hexagonal AgLa<sub>2</sub>C<sub>3</sub>O<sub>9</sub>F in P-6m2 was studied in r²SCAN, where its E<sub>f</sub> equals -2.35 eV per atom.
Within r²SCAN, orthorhombic ordered Rb<sub>1.5</sub>K<sub>1.5</sub>TeF in Fmmm is found to have a mean K–neighbor distance (2 nearest neighbors) of 2.656 Å.
cubic ordered Ni<sub>2</sub>Sn<sub>0.5</sub>Si<sub>0.5</sub>O<sub>4</sub> in F-43m (pressure: 2 GPa) was studied in DD-r2SCANH, where its calculated band gap equals 3.47 eV.
Within mBEEF, KAlTe2 in C2/c is found to have an E<sub>f</sub> of -0.96 eV per atom.
rhombohedral ZnZr<sub>2</sub>N in R3m was studied in GGA-PBEsol, where its minimum optical phonon frequency ω<sub>min</sub> at the Γ point (imaginary modes negative) equals 112.8 cm⁻¹.
CsK2ScP2O8 in P-3m1 was studied in r²SCAN, where its minimum optical phonon frequency ω<sub>min</sub> at the Γ point (imaginary modes negative) equals 54.11 cm⁻¹.
Within GGA-PBEsol, tetragonal BaN2Ti in No. 129 is found to have a mean atomic volume of 15.5 Å3/atom.
Cd3Sb2 in P-3m1 (on the lattice of In3Sb2) was studied in LDA, where its calculated band gap equals 0.00 eV.
cubic ZrIr<sub>2</sub>In in Fm-3m was studied in r2SCAN+rVV10, where its density of states within about 0.2 eV of the Fermi energy equals 0.947 states/eV per atom and its ⟨v<sub>F</sub>⟩ equals 3.133 10⁵ m/s.
Within HSE, orthorhombic CaCd<sub>3</sub>O<sub>4</sub> in Pmmm is found to have an E<sub>f</sub> of -1.54 eV per atom.
rhombohedral YGaSe<sub>3</sub> in R3m was studied in MACE-MPA-0+D3(BJ) (machine-learned potential) (remark: without LO-TO splitting), where its maximum zone-center phonon frequency (no LO-TO splitting) equals 285 cm⁻¹.
monoclinic Li<sub>3</sub>BiSe<sub>3</sub>S in Cm was studied in evGW@r2SCAN, where its calculated E<sub>g</sub> (direct) equals 2.433 eV.
orthorhombic Cu<sub>2</sub>SiS<sub>3</sub> in Imm2 was studied in MACE-MPA-0 (machine-learned potential), where its E<sub>f</sub> equals -0.44 eV per atom.
Within WC, orthorhombic LaScGe<sub>2</sub> in Amm2 is found to have a density of states within about 0.2 eV of the Fermi energy of 0.791 states/eV per atom and a ⟨v<sub>F</sub>⟩ of 2.829 10⁵ m/s.
Within LDA, In5P4Sb in Cm is found to have a calculated band gap of 0.00 eV.
Within PBEsol+DMFT, tetragonal HfRuNiSi<sub>2</sub> in I-4m2 is found to have a largest lasting magnetic moment of any d shell in the paramagnetic regime of 0.063 μ_B, a largest unscreened (instantaneous) d-shell local moment of 1.397 μ_B and a quasiparticle mass enhancement of 1.094.
Within GGA-PBEsol, Li2InAlSe2S2 in C2 is found to have an E<sub>f</sub> of -1.03 eV per atom.
Within LDA, cubic Ti<sub>6</sub>PdPb in Pm-3 is found to have a mean atomic volume of 16.1 Å3/atom.
In the lab, MgZn2O3 (alloy, P63mc) shows a band gap of 3.99 eV (film, optical transmission). trigonal MgZn<sub>2</sub>O<sub>3</sub> in P3m1 (+3% isotropic strain within the (0001) plane) was studied in optB88-vdW, where its calculated E<sub>g</sub> (direct) equals 1.357 eV.
Within r²SCAN, monoclinic BiTeSe in C2/m (keeping the SbTeSe lattice) is found to have a calculated band gap of 0.00 eV.
Within MACE-MPA-0 (machine-learned potential), cubic Y<sub>2</sub>Rh<sub>6</sub>BC in Fm-3m is found to have a bulk modulus of 179 GPa.
monoclinic Na<sub>2</sub>YBiTe<sub>4</sub> in P2/m was studied in r²SCAN, where its mean atomic volume equals 32.5 Å3/atom.
Within GGA-PBEsol, monoclinic Pt<sub>3</sub>S<sub>2</sub>O<sub>2</sub>Te<sub>2</sub> in Cm is found to have a ρ of 10.23 g cm⁻³, a mean nearest-neighbour (NN) spacing of 2.319 Å, a cell parameter a of 18.61 Å, a unit cell dimension b of 3.615 Å, a c-axis lattice parameter of 4.520 Å and a cell angle beta (conventional cell) of 91.78 degrees.
rhombohedral Cs<sub>2</sub>AgBr in R3m was studied in r²SCAN, where its E<sub>f</sub> equals -0.96 eV per atom.
Within GFN1-xTB (tight binding), rhombohedral ordered AlP<sub>0.6</sub>As<sub>0.4</sub> in R3m (+1.2% isotropic strain within the (0001) plane) is found to have a mean atomic volume of 21.8 Å3/atom.
Within r²SCAN, VRuIrGa in F-43m is found to have a density of states within about 0.2 eV of the Fermi energy of 0.679 states/eV per atom, a ⟨v<sub>F</sub>⟩ of 1.778 10⁵ m/s, a spin polarisation of the electronic states near the Fermi level of 97.01 % and a highest spin magnetic moment among all atomic sites of 1.081 μ_B.
Within HSE, LT-TiPtGe (pressure: 3 GPa) is found to have a calculated E<sub>g</sub> (direct) of 2.611 eV.
Within GGA-PBEsol, monoclinic InAlBSb<sub>3</sub> in Cm is found to have a density of states within about 0.2 eV of the Fermi energy of 0.045 states/eV per atom, a shear modulus (VRH average) of 32.65 GPa, an E<sub>VRH</sub> of 82.82 GPa, a Poisson's ratio (Hill) of 0.268, a Vickers hardness predicted by an empirical model of 4.931 GPa and a longitudinal wave speed c<sub>L</sub> in a polycrystal of 4.360 km/s.
Within r²SCAN, post-perovskite MgGeO<sub>3</sub> in Cmcm (+1% isotropic strain within the (010) plane) is found to have a longest center-to-vertex distance in the Ge coordination polyhedron of 1.915 Å and a perpendicular strain ε<sub>⊥</sub> along the (010) normal of -0.417 %.
hexagonal RbAgS in P-6m2 was studied in GGA-PBEsol, where its E<sub>f</sub> equals -0.65 eV per atom.
monoclinic TaWZr<sub>2</sub>C<sub>4</sub> in P2/m was studied in HSE, where its calculated band gap equals 0.00 eV.
WHfSi2 in Imm2 was studied in r2SCAN+D3(BJ)-ATM+SOC, where its density of states within about 0.2 eV of the Fermi energy equals 0.348 states/eV per atom and its ⟨v<sub>F</sub>⟩ equals 5.180 10⁵ m/s.